formula; space group; case; functional; remark; result; lab value
monoclinic Y4Pt3Ga; Pm; -; r2SCAN; -; "density ρ 9.32 g/cm³; decomposition energy (negative if stable) 23 meV/atom; total density of states (TDOS) at EF 0.61 per eV per atom"; -
Cd3BeTe4; I-42m; -; r²SCAN0; -; formation energy from the elements -0.6 eV atom⁻¹; -
O3-NaTiO2; R-3m; -; r²SCAN+DMFT at 600 K; -; sensitivity of the electrical resistivity to a factor-of-ten decrease in the assumed scattering rate 65 %; -
tetragonal SnGe2O6; P4_2/mnm; -; r²SCAN+rVV10; -; formation energy from the elements -1.9 eV atom⁻¹; -
spessartine garnet Mn3Al2Si3O12; -; -; r²SCAN+U; -; "density ρ 4.19 g/cm³; decomposition energy (negative if stable) -19 meV/atom"; density = 4.19 g/cm³ (spessartine garnet)
AuInS2; I-42d; -; HSE06; -; "HSE06 Fermi surface complexity factor for electrons 0.8; effective mass m* of electrons along the axis of smallest mass from the HSE06 hybrid functional 0.05 mₑ; me* (HSE06, heaviest direction) 0.08 mₑ; smallest HSE06 direct gap between the first and second conduction bands near the band edge 2.9 eV; assured Nv*K* for electrons (HSE06) 0.8; assured electron density-of-states effective mass (HSE06) 0.06 mₑ"; -
Er3RuC4; Immm; (114) surface; r2SCAN; -; γ_surf 1.6 J/m²; -
xenotime-type ScAsO4; -; -; DD-RSH-CAM with spin-orbit coupling; -; calculated bandgap energy 7.7 eV; -
Th3Cd2C; Cmmm; (010) surface; r2SCAN; -; work function 4.0 eV; -
tetragonal SrAg2Si2; I4/mmm; -; r2SCAN; -; cell volume per atom 20 Å³/atom; volume = 20.11 Å³/atom (diffraction)
tetragonal ordered Hf0.25Zr0.75O2(102); I-42m; -; r2SCAN; -; γ_surf 1.8 J/m²; -
cubic Ca6ZrO8; Fm-3m; -; an optimally tuned hybrid (PBE-based); -; "short-range HFX fraction αSR (tuned) 29.9 %; spread of the Wannier function used for tuning 1.13 Å²"; -
orthorhombic Tb3FeB7; Cmcm; -; r2SCAN; -; bulk modulus B 169 GPa; -
hexagonal Y2O3; P-3m1; -; r2SCAN; -; formation energy from the elements -3.8 eV atom⁻¹; Y2O3 (Ia-3): formation enthalpy = -1905.3 kJ/mol (298 K)
triclinic Y4Hf3O12; P-1; -; r2SCAN; -; net spin moment 0.0 Bohr magnetons per atom; -
rhombohedral SrHfSb2; R-3m; -; r²SCAN+rVV10; -; "photon-energy span of the hyperbolic band 0.00 eV; CIE 1976 a,b chroma 13; L* 66; a* (+ red, − green) 12; yellowness (b*) 4; smallest eigenvalue of the plasma frequency tensor 1.93 eV"; -
triclinic BaTmCo4O7; P1; -; r²SCAN+U+rVV10; -; bulk modulus B 134 GPa; -
orthorhombic Ba2Ta2O7; Cmcm; temperature: 300, mass of: Ba, mass: 27.0; Boltzmann equation in the hybrid HSE06, with Ba's mass set to 27; -; "⟨κl⟩ (300 K, BTE, HSE06, one element assigned a different mass) 3.86 W/m-K; average isotopically pure lattice thermal conductivity at 300 K (BTE, HSE06, atomic mass of one element changed) 3.86 W/m-K; mean relative phonon linewidth at 300 K (BTE, HSE06, one element's mass changed) 2.78 %; coherence fraction κC/κL at 300 K (HSE06 phonon BTE, one element's mass changed) 14.80 %; four-phonon scattering fraction for heat-carrying phonons at 300 K (BTE, HSE06, one element's mass changed) 8.6 %; Λ50% of κL accumulation (300 K, BTE, HSE06, one element's mass changed) 9.0 nm"; -
Y2W2O7; I41/a; -; r²SCAN+U; -; lowest optical phonon frequency 75 1/cm; -
BaFe2O4; Cmc21; -; PBEsol+DMFT at 600 K with no U on the anions, paramagnetic, at long wavelengths; -; long-wavelength index of refraction from dynamical mean-field theory 1.89; -
tetragonal Ba2LaAgF8; I4/mmm; -; HSE06; -; calculated min. direct gap 5.61 eV; -
CuHgInTe3; Cm; -; r2SCAN; -; "phonon mean-free-path at a normalised accumulated thermal conductivity of 0.5 at 300 K (Peierls–Boltzmann equation, r²SCAN) 87.1 nm; 4ph scattering rate Γ_4ph normalised by the total rate for heat-carrying modes at 300 K (BTE with r2SCAN force constants) 24.5 %"; -
tetragonal Zr2NbGe2; P4/mbm; -; r2SCAN; -; "density ρ 7.55 g/cm³; decomposition energy (negative if stable) 17 meV/atom; cohesion energy 5.94 eV atom⁻¹; total density of states (TDOS) at EF 0.38 per eV per atom"; -
orthorhombic Ga5As3Te3; Pmm2; temperature: 300; Boltzmann equation in the hybrid HSE06; k-mesh untested; "mean phonon thermal conductivity at 300 K from Boltzmann transport with the HSE06 hybrid functional 5.64 W/m-K; HSE06 Boltzmann-transport lattice thermal conductivity κl along the poorest-conducting direction at 300 K 3.30 W/m-K; anisotropy factor κ_lat(max)/κ_lat(min) at T = 300 K from the BTE with the HSE06 hybrid functional 2.97"; -